compound  space group  experiment  functional  remark  calculated band gap [eV]
orthorhombic O5Tb2Ti  -  -  r2SCANh  4f levels left out  4.88
GaInN2  I-42d  In0.5Ga0.5N (alloy, wurtzite, P63mc): band gap 1.75 eV (film, 295 K, optical absorption)  HSE06+D3  -  1.64